Simulation summary

* L21 Ni2TiGa: HSE06 net magnetic moment 0.17 μB/atom
* orthorhombic Rh2 Si1 (space group No. 62): LDA net magnetic moment 0.00 μB/atom
* hexagonal Al5 Co2 (space group No. 194): MS2 net magnetic moment 0.00 μB/atom
* monoclinic Cr1 F2 (space group No. 14): r2SCAN+U net magnetic moment 1.33 μB/atom
* rutile-type IrO2: optB88-vdW net magnetic moment 0.00 μB/atom
* N1 Ti1: RPBE net magnetic moment 0.00 μB/atom
* BaGd2CuO5 (space group Pnma): BLYP (remark: in its own antiferromagnetic order) net magnetic moment 0.00 μB/atom
* hexagonal Mn3Ge (space group P63/mmc): PBE (remark: in its own antiferromagnetic order) net magnetic moment 0.00 μB/atom; vs measured: Mn3Ge (D0_22, I4/mmm): saturation moment per atom = 0.23 μB (298 K, composition Mn3.4Ge)
* trigonal Fe1 Mo2 O8 Rb1 (space group No. 164): revPBE (remark: in its own antiferromagnetic order) net magnetic moment 0.00 μB/atom
* rock-salt EuO: r2SCAN net magnetic moment 3.49 μB/atom; vs measured: saturation moment per atom = 3.5 μB (NaCl type, 0 K)
* rhombohedral Br8 Nb3 (space group No. 166): BEEF-vdW (remark: in its own antiferromagnetic order) net magnetic moment 0.00 μB/atom
* A15 V3Si (space group No. 223): HSE06 net magnetic moment 0.12 μB/atom
* calcite-type FeBO3 (space group R-3c): B3LYP (remark: in its own antiferromagnetic order) net magnetic moment 0.00 μB/atom
* cubic Laves phase ZrZn2: r2SCANh net magnetic moment 0.36 μB/atom; vs measured: saturation moment per atom = 0.0567 μB (cubic Laves C15, extrapolated to zero temperature and zero field)
* tetragonal Cr5 Ge3 (space group No. 140): HSE06 (remark: in its own antiferromagnetic order) net magnetic moment 0.00 μB/atom
* filled skutterudite LaFe4Sb12: r2SCAN+rVV10 (remark: in its own antiferromagnetic order) net magnetic moment 0.00 μB/atom
* spinel MgCr2O4: RPBE (remark: in its own antiferromagnetic order) net magnetic moment 0.00 μB/atom
* FeSO4 (space group Pnma): MS2 (remark: in its own antiferromagnetic order) net magnetic moment 0.00 μB/atom
* full-Heusler Rh2MnGe: AM05 (remark: in its own antiferromagnetic order) net magnetic moment 0.00 μB/atom; vs measured: saturation moment per atom = 1.07 μB (L2_1)
* L12 CrPt3: PBEsol net magnetic moment 0.66 μB/atom; vs measured: saturation moment per atom = 0.545 μB (Cu3Au type, 0 K, ordered state)
* Heusler-type Mn3Si: revPBE+D3 (remark: in its own antiferromagnetic order) net magnetic moment 0.00 μB/atom
* monoclinic Na1 O4 V2 (space group No. 15): r2SCAN+U net magnetic moment 0.43 μB/atom
* Heusler Ni2HfAl: MS2 net magnetic moment 0.00 μB/atom
* Zr3Al (space group Pm-3m): r2SCAN+D4 net magnetic moment 0.00 μB/atom
* Ni2MnIn (space group Fm-3m): optB88-vdW net magnetic moment 1.04 μB/atom; vs measured: saturation moment per atom = 1.1 μB (powder, ground-state spontaneous magnetisation)
* monoclinic Al4 W1 (space group No. 8): BLYP net magnetic moment 0.00 μB/atom
* monoclinic Cl3 Ta1 (space group No. 12): r2SCAN+D4 net magnetic moment 0.00 μB/atom
* V5Ge3 (space group I4/mcm): HSE06+D3 (remark: in its own antiferromagnetic order) net magnetic moment 0.00 μB/atom
* orthorhombic Co1 Fe2 O4 (space group No. 74): PBEsol net magnetic moment 0.43 μB/atom; vs measured: Co1 Fe2 O4 (inverse spinel, Fd-3m): saturation moment per atom = 0.529 μB (extrapolated to 0 K)
* Heusler Pd2TiIn: B3LYP net magnetic moment 0.19 μB/atom
* monoclinic O29 W10 (space group No. 10): r2SCAN+rVV10 net magnetic moment 0.00 μB/atom
* orthorhombic Gd1 O3 Sc1 (space group No. 62): HSE06 (remark: in its own antiferromagnetic order) net magnetic moment 0.00 μB/atom